[HSE06 hybrid DFT] monoclinic TaVO5 (space group Pm, #6), lattice fixed to that of TaNbO5: computed VBM–CBM gap = 1.49 eV
[DFT (PBEsol)] tetragonal AgNi (space group P4/mmm, #123), -2.4% strain applied along the [001] axis: V/N = 13.4 Å³/atom
[PET-MAD-S 1.6 (machine-learned potential)] orthorhombic BiGaS2Te (space group Imm2, #44): lowest Γ-point phonon frequency excluding acoustic modes (imaginary reported as negative) = 20.58 1/cm
[DFT (PBEsol)] FeAlO2Cl2, free-standing 2D crystal (remark: not the ground state): magnetization M = 0.73 Bohr magnetons per atom
[rev-vdW-DF2] HBr phase III: V/N = 21.8 Å³/atom [measured: volume = 23.36 Å³/atom (diffraction)]
[DFT-LDA] cubic InTe (space group Fm-3m, #225) (remark: without LO-TO splitting): highest phonon wavenumber at q = 0 (without LO–TO splitting) = 93 1/cm
[RPBE] tetragonal IrCo2Cu2Al10 (space group P4mm, #99): V/N = 16.4 Å³/atom
[DFT-LDA] trigonal YScInN3 (space group P3m1, #156), -0.8% (10-10) biaxial strain: computed minimum direct energy gap = 1.927 eV
[MACE-MPA-0+D3(BJ) (machine-learned potential)] orthorhombic K2MnS2 (space group Ibam, #72), -0.8% strain applied along the [100] axis: V/N = 26.7 Å³/atom [measured: unstrained K2MnS2 (Ibam): volume = 27.06 Å³/atom (diffraction)]
[DFT (PBE)] NiZnPCl, free-standing 2D crystal: magnetization M = 0.41 Bohr magnetons per atom
[DFT (PBEsol)] hexagonal NbMoN2 (space group P-6, #174), -1.5% strain applied along the [11-20] axis: cell parameter along the c axis = 5.750 Å, theoretical density = 8.301 g cm⁻³, average nearest-neighbor distance = 2.035 Å, minimum distance from Nb to its nearest neighbors = 2.004 Å, longest Nb–X distance (X = first-shell neighbor) = 2.152 Å, average lateral strain = 0.555 %
[rev-vdW-DF2] monoclinic CdSnBr4 (space group C2/m, #12): theoretical density = 4.811 g cm⁻³, average nearest-neighbor distance = 2.846 Å, length of lattice vector a = 12.82 Å, lattice constant b = 4.128 Å, cell parameter along the c axis = 7.323 Å, β (conventional cell) = 101.3 °